DFT results

Sr$_{2}$AgInP$_{2}$H$_{2}$ (space group P$\bar{4}$m2, tetragonal) | DFT-r2SCAN (remark: with a line 89% as strong at 773 cm⁻¹) | phonon frequency with the largest IR intensity: 864 cm-1
KHo$_{2}$CuO$_{4}$ (space group P$\bar{3}$m1, trigonal) | DFT-r2SCAN | phonon frequency with the largest IR intensity: 273 cm-1 | maximum IR mode intensity: 3021 km/mol per formula unit | total IR intensity per unit volume: 36.46 km/mol per Å³ | strongest IR peak intensity normalized to the sum of all IR intensities: 67 % | frequency of the highest optical mode at q = 0 neglecting LO–TO splitting: 703 cm-1
pyrite-type RuTe$_{2}$ | DFT-r2SCAN | phonon frequency with the largest IR intensity: 229 cm-1 | maximum IR mode intensity: 952 km/mol per formula unit | total IR intensity per unit volume: 17.45 km/mol per Å³ | strongest IR peak intensity normalized to the sum of all IR intensities: 82 % | frequency of the highest optical mode at q = 0 neglecting LO–TO splitting: 229 cm-1 [experiment: highest zone-centre phonon = 247 cm⁻¹ (single crystal, 80 K, far-infrared reflectance peak)]